First-principles data

| Crystal | Space group | Case | observed | Theory | Remark | Result |
|---|---|---|---|---|---|---|
| LaRhS | P2$_1$3 | - | - | GGA-PBE | - | density ρ 7.22 g/cc; decomposition energy (negative if stable) 188 meV per atom; cohesive energy 5.60 eV/atom |
| KAgO | I4/mmm | - | - | r²SCAN | - | computed lowest direct bandgap 2.02 eV |
| STF-framework SiO$_2$ at a temperature of 298 K and a pressure of 8 bar | - | - | - | PBE-D3(BJ) | - | ΔE vs. quartz 10.8 kJ/mol per T |
| RhK3Cl6 | #14 | - | - | HSE | - | computed lowest direct bandgap 3.57 eV |
| titanium tetrakis(dimethylamide) at a temperature of 150 °C | - | - | - | B3LYP-D3(BJ) energies with OrbMol vibrations in transition-state theory and a hole-coating simulation | - | log₁₀ of the coated fraction of the slower-reacting surface -4.04 |
| GaAs, doped with 10^17.23 cm⁻³ Be, grown at 650 °C with anion share 0.57 and 10^−1 bar of hydrogen, annealed at 550 °C | - | - | - | VASP (PBEsol) | in holes, at the solubility limit | log10 of the doping limit in cm⁻³ 20.61 |
| La3Mg3Ni2Ag | P-62m | (11-20) surface, another cut, no spin | - | r²SCAN | - | surface energy γ 0.91 J m-2 |
| Pb$_2$PtBr$_6$ | P2$_1$/c | - | - | r2SCAN+rVV10 | - | net magnetic moment μ 0.00 μ_B/atom |
| ThIr2 | Fd-3m | - | formation enthalpy = -234 kJ/mol, or -0.8084 eV/atom (high-temperature direct synthesis calorimetry) | r²SCAN | - | heat of formation -0.86 eV/atom |
| Sr3Sb2O3 | P63 | - | - | r²SCAN | - | mean atomic volume 23.9 Å³/atom |
| Li$_4$Sc$_5$Po$_6$Te$_4$ | P-3m1 | (0001) slab | - | r2SCAN+rVV10 | - | WF 6.13 eV |
| MoS2: monolayer MoS2 with 2 Ni and 1 Re added, and 1 Mo and 1 S removed, structure c607e9 | - | - | - | Our DFT code (PBEsol) | - | total energy change from the initial state 0.28 eV |
| Sn$_2$TeO$_7$ | C222$_1$ | - | - | r²SCAN | - | density ρ 6.78 g/cc; decomposition energy (negative if stable) 44 meV per atom; cohesive energy 4.32 eV/atom |
| CuAuI$_2$ | Cmme | - | - | r2SCAN+rVV10 | - | net magnetic moment μ 0.00 μ_B/atom |
| GaN: GaN with 1 F, 1 Mg and 2 H added, and 1 Ga and 1 N removed, in charge state +1, structure c75501 | - | - | - | r²SCAN | - | total energy change from the initial state -2.62 eV |
| La$_3$ZnO$_5$Cl | P4/nmm | - | - | r²SCAN | - | mean atomic volume 16.1 Å³/atom |
| SnSe:Na ([Na] = 10^19 cm⁻³, growth temperature 450 °C, anion share 1) | - | - | - | HSE (33% exact exchange) defect energies in mass action | in holes, at the solubility limit | log10 of the doping limit in cm⁻³ 19.45 |
| InSe:Cd ([Cd] = 10^17.5 cm⁻³, growth temperature 600 °C, anion share 0.6) | - | - | - | HSE06 defect energies in mass action | - | log₁₀ of the free-hole density n$_h$ in cm⁻³ 16.63; log₁₀(compensating charge density/cm⁻³) 16.94 |
| GaAs, doped with 10^20.7 cm⁻³ Zn, grown at 1000 °C with anion share 0.69 and 10^−1 bar of hydrogen, annealed at 550 °C | - | - | - | Our DFT code (r2SCAN) | - | log₁₀ of the free-hole density n$_h$ in cm⁻³ 20.70; E$_A$ − E$_V$ 0.0222 eV; chemical-potential supersaturation -0.100 eV |
| Rh$_2$Cu | Pmmn | - | - | GGA-PBEsol | - | computed band-gap energy 0.00 eV |
| lithium hexafluoroplumbate(IV) | P-31m | (10-10) slab | - | band alignment in G0W0 (on r2SCAN's bands) | - | E$_{vac}$ − E$_{VBM}$ at the G0W0 level 11.59 eV; electron affinity χ of the lowest-energy surface from G_0W_0 4.32 eV |
| LaPtZn | Pnma | - | - | r²SCAN | - | mean atomic volume 21.4 Å³/atom |
| PbInO$_2$Cl | I4mm | - | - | rev-vdW-DF2 | - | net magnetic moment μ 0.00 μ_B/atom |
| Ir$_2$CuAl | Fm-3m | - | - | r²SCAN | - | net magnetic moment μ 0.00 μ_B/atom |